Calculated properties

[optB86b-vdW] CrMoN2 in P-3m1, at 2 GPa (remark: doubtful): theoretical VBM–CBM gap = 0.00 eV
[GGA-PBE] NiB in Pm-3m: mean atomic volume = 8.0 Å3/atom; vs measured: NiB (Cmcm): volume 8.02 Å³/atom (diffraction)
[LDA] Zr3Nb3C4 in P3m1, pressure: 5 GPa: theoretical VBM–CBM gap = 0.00 eV
[GGA-PBEsol] TaVS2Se2 in P3m1: theoretical VBM–CBM gap = 0.00 eV
[SevenNet-l3i5 (machine-learned potential)] MnCoNiAl in P4mm: lowest Γ-point phonon frequency excluding acoustic modes (imaginary reported as negative) = 181.2 cm^-1
[TPSS] HfNbTi2O8 in C222: total magnetic moment per atom = 0.06 μB per atom
[HSE] WSSe, 2D form: theoretical direct gap Eg,dir = 2.385 eV
[r²SCAN] AuSe2 in Pnnm: density of states N(E) averaged over approximately EF ± 0.2 eV = 0.469 states/eV per atom